First-principles data

formula, space group, case, measured, method, remark, result
YbBr2, P-3m1, -, YbBr2 (Pnnm): volume 33.46 Å³/atom (diffraction), r2SCAN+rVV10, -, volume per atom 31.4 Å^3/atom
Al2Mn5Si3, P4/mmm, -, -, DFT-r2SCAN, -, D_calc 5.48 g cm⁻³; E_hull (compound itself excluded from the hull) 106 meV atom⁻¹; E_coh 3.98 eV/atom; density of states at the Fermi level 0.38 per eV per atom
Al8Fe4Dy, I4/mmm, -, -, DFT-r2SCAN, -, E(lowest non-altermagnetic order) − E(lowest altermagnetic order) -4.6 meV per magnetic atom
GeSe3, Pmn21, -, -, r2SCAN+rVV10, -, E_f -0.18 eV/atom
γ-MnSe, -, -, -, DFT-r2SCAN, not an altermagnet, current spin polarization along the optimal direction 0.00 %; largest altermagnetic splitting between spin-up and spin-down bands 0.00 eV; average altermagnetic spin splitting 0.000 eV
Mo16GdO44, P1, -, -, r2SCAN+U, not an altermagnet, current spin polarization along the optimal direction 0.00 %; largest altermagnetic splitting between spin-up and spin-down bands 0.00 eV; average altermagnetic spin splitting 0.000 eV
Ga3Co2MnGe2, R-3m, -, -, DFT-r2SCAN, -, E_f -0.04 eV/atom
α-MnS, Fm-3m, -, "ordered moment 5 μB (α, for Mn, low temperature, neutron diffraction)", DFT-r2SCAN, -, maximum local magnetic moment 4.30 μB; magnetization 0.00 T; E(lowest non-FM order) − E(FM) -115.7 meV per magnetic atom
Mg2TiO4, P-3, -, -, DFT-r2SCAN, -, net magnetization 0.00 Bohr magnetons per atom
CaSO4, P-3, -, -, DD-r2SCANH, -, excess of the smallest direct bandgap over the fundamental bandgap at the DD-r2SCANH level 0.18 eV
MoTa2O8, Cm, -, -, DFT-HSE06, -, calculated smallest direct gap 2.85 eV
CrZnO3, P-1, -, -, r2SCAN+U, -, calculated band gap E_g 0.52 eV
ScBaP2, Cmme, -, -, DFT-r2SCAN, -, net magnetization 0.00 Bohr magnetons per atom
Al3NiGe3, P-3m1, -, -, DFT-r2SCAN, -, D_calc 4.44 g cm⁻³; E_hull (compound itself excluded from the hull) 48 meV atom⁻¹; E_coh 4.05 eV/atom; density of states at the Fermi level 0.18 per eV per atom
Tl2SrAs2O7, C2, -, -, DFT-r2SCAN, -, E_f -1.69 eV/atom
Bi3Sn2Sc, Cm, -, -, r2SCAN+rVV10, -, D_calc 8.34 g cm⁻³; E_hull (compound itself excluded from the hull) 75 meV atom⁻¹; E_coh 3.34 eV/atom; density of states at the Fermi level 0.26 per eV per atom
PtMg2Y, Cmcm, -, -, DFT-r2SCAN, -, E_f -0.76 eV/atom
TiB4, Immm, -, -, DFT-r2SCAN, -, volume per atom 8.6 Å^3/atom
SnMnCu2O4, P2/m, start: HSE06, -, spin-polarised G₀W₀@HSE06, -, separation between the conduction band edge and the lowest unoccupied d level in G₀W₀ starting from HSE06 3.87 eV
TaMgSbO6, P42nm, -, -, r2SCAN+rVV10, -, D_calc 6.92 g cm⁻³; E_hull (compound itself excluded from the hull) 16 meV atom⁻¹; E_coh 5.93 eV/atom
B20 CoSi, -, reaction: uptake_S, -, "the RPA on a reaction (on r2SCAN's orbitals, with some energies from r2SCAN)", with the correction of another form of a product, energy released on reaction with solid S (RPA) 0.73 eV per S atom
CuSiO3, Pmma, "double counting: following, bands: r2scan, kelvin: 600", -, r2SCAN+DMFT at 600 K, -, relative DMFT spectral weight of the magnetic ions at the poorer gap edge (taken as 0 for no gap or a gap set by a wide band) 51 %
SnBe2Ag2S5, P21, -, -, r2SCAN+rVV10, -, volume per atom 20.0 Å^3/atom
AlAgI4, I-4, -, -, DFT-r2SCAN, -, D_calc 4.31 g cm⁻³; E_hull (compound itself excluded from the hull) -38 meV atom⁻¹; E_coh 2.57 eV/atom